| crystal | space group | system | measured | theory | remark | result |
|---|---|---|---|---|---|---|
| RhIrO4 | Cmmm | (010) surface, 9.5 Å film | - | PBEsol | - | density of states within about 0.2 eV of the Fermi energy 0.693 states/eV per atom |
| Y₄SeSTe₄ | Imm2 | neutral Se-on-Te antisite (5-fold site), 30-atom simulation cell, with respect to the elemental phases | - | PBEsol | doubtful: it includes the strain energy of another functional's geometry | formation energy E_f -0.47 eV |
| ZnAl2O4 spinel | Fd-3m | - | volume = 9.46 Å³/atom (diffraction) | PBEsol | - | average volume per atom 9.5 Å^3/atom |
| PdZnAl(110) slab | F-43m | d_slab = 8.3 Å | - | MACE-MPA-0 (machine-learned potential) | - | surface energy per unit area 0.87 J/m^2 |
| low cristobalite (SiO₂) | - | neutral Si-site vacancy, supercell size: 24 atoms | - | PBEsol | - | average outward relaxation of the first-neighbor shell around the defect -0.205 Å; greatest distance moved by any host atom 0.577 Å |
| Sc₃AlInN₅ | Cm | - | - | PBE | - | average electron effective mass 0.61 m_e |
| 2H-SnS₂ | - | 2D sheet, 1-layer slab | SnS2 (P-3m1): band gap = 2.27 eV (monolayer) | HSE06 | - | calculated bandgap energy 2.40 eV |
| Ga2CO | R3m | (11-20) surface, 9.9 Å film | - | r²SCAN | - | ionisation energy 4.58 eV |